Q: What does PBE+D3(BJ) give for the (11-20) surface of Hg3SSeTe in P3m1 (8.9 Å film)?
A: The ionisation energy is 5.3 eV.

Task: estimate the GGA-PBE result for zinc-blende Si<sub>0.5</sub>Ge<sub>0.5</sub> in #216.
Answer: lattice parameter along the a axis 5.599 Å

As measured, Ca (Fm-3m) has a = 5.57 Å (α, fcc, electrolytic) and a density of 1550 kg/m³ (α fcc, 298 K).
Task: estimate the GGA-PBEsol result for fcc Ca in Fm-3m.
Answer: lattice parameter along the a axis 5.455 Å, crystal density 1.640 g/cm3, mean NN distance 3.857 Å and minimum distance between any two atoms 3.857 Å

Task: estimate the LDA result for a neutral P interstitial (P<sub>i</sub>) in In<sub>2</sub>GaP<sub>3</sub> in #156 (relative to the pure elements, supercell of 24 atoms) (remark: doubtful: it includes the strain energy of another functional's geometry).
Answer: E<sub>form</sub> 2.5 eV

Task: estimate the PBEsol+D3(BJ) result for Li<sub>6</sub>CdCl<sub>8</sub> in #225.
Answer: formation energy -1.9 eV atom⁻¹

Q: What does PBE+D3(BJ) give for a neutral In-on-Ga antisite in InGaS2 in P-6m2 (32-atom cell)?
A: The avg. 1NN radial relaxation around the defect (+ outward, − inward) is 0.136 Å and the largest host-atom relaxation distance is 0.162 Å.

Q: What does GGA-PBEsol give for a neutral K vacancy in alpha-KHF2 in I4/mcm (32-atom cell, from the pure elements)?
A: The E<sub>form</sub> is 6.8 eV.

Q: What does PET-OMat-S (machine-learned potential) give for AuIn4 in C2/m?
A: The bulk elastic modulus is 36 GPa.

Task: estimate the GGA-PBEsol result for the (100) surface of WMoN2 in Imm2 (5.7 Å film).
Answer: theoretical energy gap 0.0 eV

When GaP0.25As0.75 (alloy, F-43m) is measured, the band gap is 1.72 eV (film, photoluminescence).
Q: What does TPSS give for substitutional Ge on the As site (Ge<sub>As</sub>) (site 1 of 3) in ordered GaP<sub>0.25</sub>As<sub>0.75</sub> in #6 (Ge doping level: 16.7%)?
A: The theoretical maximum gap around the Fermi energy is 0.555 eV and the theoretical gap between the highest occupied and lowest unoccupied levels is 0.000 eV.

Task: estimate the rev-vdW-DF2 result for AuCuSn<sub>2</sub> (10-10) in #164 (3.7 Å slab).
Answer: WF 4.5 eV

Task: estimate the GGA-PBEsol result for substitutional vanadium on the W site in beta-tungsten silicide (sublattice concentration 1/9) (remark: doubtful).
Answer: substitutional energy -0.9 eV

Task: estimate the GGA-PBEsol result for 2H-elemental silicon (0001) (6.4 Å film with H-terminated surfaces).
Answer: CBM depth below vacuum 3.4 eV

Experimentally, AuSn (P63/mmc) has a volume of 22.35 Å³/atom (diffraction).
Q: What does GGA-PBEsol give for NiAs-type AuSn?
A: The average volume per atom is 23 A^3/atom.

Task: estimate the PET-OMat-S (machine-learned potential) result for LuCoMnSi<sub>2</sub> (100) in #119 (7.7 Å slab).
Answer: surface energy σ 1.9 J m-2

Task: estimate the LDA result for a two-dimensional crystal of manganese selenophosphate in #148 (2-layer slab) (remark: not the ground state).
Answer: N(E) within ~0.2 eV of E<sub>F</sub> 0.444 states/eV per atom, spin polarisation of the electronic states near the Fermi level 59.71 % and maximum spin magnetic moment on a single atom 3.851 Bohr magnetons

Q: What does PW91 give for SrPtAs (11-20) in #194 (6.4 Å slab)?
A: The WF is 3.7 eV.

Task: estimate the PBEsol+D3(BJ) result for a 2D sheet of Bi₂SSeTe in #160 (number of layers: 2) (remark: doubtful).
Answer: ionisation energy 5.2 eV

Q: What does GGA-PBE give for Sc6AlInN8 in P2/m?
A: The crystal density is 4.783 g/cm3, the mean NN distance is 2.215 Å, the lattice parameter along the a axis is 5.528 Å, the length of lattice vector b is 3.190 Å, the unit-cell parameter c is 10.48 Å and the β angle of the conventional unit cell is 100.3 degrees.

Task: estimate the GGA-PBE result for aluminium monoxycarbide (11-20) in #187 (5.2 Å slab).
Answer: surface energy σ 1.3 J m-2

Experiment gives bulk BiSeI (Pnma) an optical gap of 1.3 eV (light polarised E parallel to c).
Q: What does HSEsol give for bismuth selenide iodide (010) in #62 (8.4 Å slab)?
A: The theoretical energy gap is 2.6 eV.

Task: estimate the GGA-PBEsol result for IrCo<sub>6</sub> in #148 (remark: doubtful).
Answer: net magnetization 1.3 μB per atom

Task: estimate the LDA result for TiHfCN in #99.
Answer: N(E) within ~0.4 eV of E<sub>F</sub> 0.272 states/eV per atom

Task: estimate the PW91 result for CoAuSi<sub>2</sub> (010) in #31 (16.4 Å slab).
Answer: WF 4.6 eV

Q: What does GGA-PBE give for MgCd<sub>2</sub>ZnCo<sub>2</sub>O<sub>6</sub> in #8?
A: The spin polarisation of the electronic states near the Fermi level is -85.88 %, the maximum spin magnetic moment on a single atom is 2.437 Bohr magnetons and the energy relative to the composition-weighted average of MgCd<sub>2</sub>Zn<sub>3</sub>O<sub>6</sub> and MgCd<sub>2</sub>Co<sub>3</sub>O<sub>6</sub> in their Cm forms is 6.544 meV/atom.

Task: estimate the GGA-PBE result for Y3Sc2InN6 in P3m1.
Answer: lattice parameter along the a axis 3.372 Å and unit-cell parameter c 16.29 Å

Q: What does r²SCAN give for ordered Sn<sub>0.5</sub>Ge<sub>0.5</sub> (110) in #216 (6.6 Å film with H-terminated surfaces)?
A: The CBM depth below vacuum is 3.7 eV.

Experiment gives NiF2 (P42/mnm) a volume of 11.12 Å³/atom (diffraction).
Task: estimate the GGA-PBEsol result for rutile-type nickelous fluoride (remark: doubtful).
Answer: average volume per atom 11 A^3/atom

Q: What does LDA give for Co<sub>3</sub>NiCu<sub>2</sub> (100) in #12 (4.1 Å slab)?
A: The net magnetization is 0.9 μB per atom.

Q: What does GGA-PBEsol give for ordered ZrSi<sub>0.5</sub>Ge<sub>0.5</sub> (100) in #31 (7.6 Å slab)?
A: The N(E) within ~0.2 eV of E<sub>F</sub> is 0.496 states/eV per atom.

Task: estimate the r²SCAN result for the (001) surface of TaNb2Al9 in Immm (17.2 Å film).
Answer: mean NN distance 2.696 Å, slab thickness between the outermost nuclei 15.33 Å and minimum distance between any two atoms 2.653 Å

Q: What does GGA-PBE give for W<sub>3</sub>Al<sub>2</sub>MoN<sub>6</sub> in #8 (remark: doubtful: the cell and its end members may not have kept one structure)?
A: The energy relative to the composition-weighted average of WMoN<sub>2</sub> and WAlN<sub>2</sub> in their Cm forms is -32.42 meV/atom.